Simulation summary

[DFT (r2SCAN)] rhombohedral Cs₄CdNi₃F₁₂ (R3̄m, No. 166), Al_Ni (site 1 of 2), 1-in-6 replacement: theoretical largest energy gap near the Fermi level = 2.512 eV, theoretical electronic gap between occupied and empty levels = 0.000 eV
[DFT (LDA)] triclinic Ba₃Pt₄Zn₇ (P1̄, No. 2), neutral Zn_Pt (7-fold site), 28 atoms/cell: density of states within about 0.4 eV of the Fermi energy = 0.433 states/eV per atom
[DFT (r2SCAN)] C40 TiSi₂ (112̄0) surface, film 6.2 angstroms in thickness: mean NN distance = 2.528 angstrom, distance between the top and bottom atomic planes of the slab = 4.651 angstrom, shortest nearest-neighbor distance = 2.511 angstrom
[DFT (r2SCAN)] trigonal Ru₂Rh (P3̄m1, No. 164), neutral Cᵢ, Rh-rich environment, 54 atoms per supercell: defect formation enthalpy ΔHf = 1.88 eV
[DFT (r2SCAN)] LaIr2SnSb (Cmme), In substituting for Sn, 1 in 6: density of states within about 0.4 eV of the Fermi energy = 0.576 states/eV per atom
[DFT-PBEsol] monoclinic RbO₃ (P2₁/c, No. 14): density of states within about 0.4 eV of the Fermi energy = 0.632 states/eV per atom
[OFR2] tetragonal ordered Sr₂Ag₃Al₀.₅Ga₀.₅Sn₄ (I4̄2m, No. 121) (remark: doubtful): density of states within about 0.4 eV of the Fermi energy = 0.273 states/eV per atom
[hybrid DFT (HSE06)] cubic Sc₅CuS₈ (F4̄3m, No. 216): reciprocal of the direction-averaged inverse hole effective mass = 0.919 m₀
[DFT (r2SCAN)] cubic CsInBr₃ (110) surface (Fm3̄m, No. 225), film 8.0 angstroms in thickness: electron affinity χ = 3.81 eV
[HSE12s] Sr3Mg2Au3Sn (Amm2), (010) surface, 20.2 Å film (remark: doubtful: it includes the strain energy of another functional's geometry): specific surface energy = 0.78 J/m2
[DFT-PBEsol] orthorhombic LiSrBi (Pnma, No. 62), neutral Biᵢ, 24 atoms/cell: theoretical electronic gap between occupied and empty levels = 0.000 eV
[MACE-MPA-0 (machine-learned potential)] NdH2O2Cl (P21/m), neutral O vacancy (site 1 of 2), 24-atom cell, from the pure elements: defect formation enthalpy ΔHf = 4.37 eV
[DFT-PBEsol] rhombohedral SnSi₈C (112̄0) surface (R3m, No. 160), film 3.8 angstroms in thickness: valence band maximum below the vacuum level = 5.07 eV
[DFT-PBEsol] orthorhombic Ti₄C₃O (Cmmm, No. 65), neutral Vac_O, 32 atoms/cell: density of states within about 0.4 eV of the Fermi energy = 0.309 states/eV per atom
[hybrid DFT (HSE06)] Zr₃Ga₃Al, (100)-oriented film, ca. 10 Å thick, in the ordered crystal's own setting, outermost Al sites occupied by In: density of states within about 0.2 eV of the Fermi energy = 0.320 states/eV per atom
[DFT (r2SCAN)] tetragonal ordered RhGa₀.₂₅Al₀.₇₅ (P4/mmm, No. 123), Ru_Rh, 1-in-16 replacement: energy of substitution = 0.28 eV
[hybrid DFT (HSE06)] Sc10Ge3Te3 (P-62m), Zr substituting for Sc (next to 3 Ge, 10 Sc and 2 Te), 1 in 20: density of states within about 0.4 eV of the Fermi energy = 0.567 states/eV per atom
[hybrid DFT (HSE06)] AgCuHgGeSe4 (I-4), In substituting for Hg, 1 in 4: theoretical electronic gap between occupied and empty levels = 0.000 eV
[DFT (r2SCAN)] tetragonal Sc₄TiAs₅ (100) surface (I4/m, No. 87), film 8.4 angstroms in thickness: density of states within about 0.2 eV of the Fermi energy = 0.429 states/eV per atom
[DFT (r2SCAN)] beta-OsP₄ (001) surface, film 11.7 angstroms in thickness: mean NN distance = 2.220 angstrom, distance between the top and bottom atomic planes of the slab = 10.78 angstrom, shortest nearest-neighbor distance = 2.183 angstrom
[DFT (r2SCAN)] ZrTaSi2C4 (P1): formation energy per atom = -0.14 eV atom⁻¹
[hybrid DFT (HSE06)] monoclinic Cs₂Zn₂STe₂ (110) surface (C2/m, No. 12), film 12.4 angstroms in thickness: electron affinity χ = 1.25 eV
[DFT (LDA)] cubic Sr₂AuSb (Fm3̄m, No. 225), neutral Vac_Sr, 32-atom cell, chemical potentials of the pure elements (remark: doubtful: it includes the strain energy of another functional's geometry): defect formation enthalpy ΔHf = 3.68 eV
[r²SCAN-L] trigonal Sc₆PtSn₂ (P31m, No. 157), neutral Ptᵢ, 27-atom cell, chemical potentials of the pure elements (remark: doubtful: it includes the strain energy of another functional's geometry): defect formation enthalpy ΔHf = -0.65 eV
[DFT-PBEsol] tetragonal PtPd₉Sn₂ (P4/mmm, No. 123), Cd_Sn, 1-in-4 replacement: energy of substitution = 0.91 eV
[DFT (LDA)] trigonal Ni₄Ag₃In₃ (P3̄m1, No. 164), neutral In_Ag (11-fold site), 30 atoms/cell: density of states within about 0.4 eV of the Fermi energy = 0.585 states/eV per atom
[GW (G₀W₀@PBE)] Sn3O4 (P21/c): theoretical largest energy gap near the Fermi level = 2.798 eV, theoretical electronic gap between occupied and empty levels = 2.798 eV [experimental value: Sn3O4 (P21/c): band gap 2.61 eV (nanostructure, diffuse reflectance)]
[HISS] triclinic H₃CdSI₃ (P1, No. 1), 2D slab, 4L (remark: doubtful): valence band maximum below the vacuum level = 5.16 eV
[DFT (r2SCAN)] tetragonal Co₈Pt (I4/mmm, No. 139), neutral Vac_Co (next to 10 Co and 2 Pt), 27 atoms/cell: mean radial shift ⟨Δr⟩ of the defect's first neighbours (negative if inward) = -0.004 angstrom, greatest distance moved by any host atom = 0.089 angstrom
[hybrid DFT (HSE06)] tetragonal CoNiCu (P4/nmm, No. 129): density of states within about 0.2 eV of the Fermi energy = 0.373 states/eV per atom, spin polarization near the Fermi level = -45.50 %, largest atomic spin magnetic moment = 2.066 μ_B
[hybrid DFT (HSE06)] tetragonal SrCuAs (I4₁md, No. 109), Ag_Sr, 1-in-10 replacement: theoretical largest energy gap near the Fermi level = 0.450 eV, theoretical electronic gap between occupied and empty levels = 0.000 eV
[DFT (r2SCAN)] Zr10NiSnSb4 (C2), neutral Ni-on-Zr antisite (6-fold site), 32-atom cell: mean radial shift ⟨Δr⟩ of the defect's first neighbours (negative if inward) = -0.061 angstrom, greatest distance moved by any host atom = 0.139 angstrom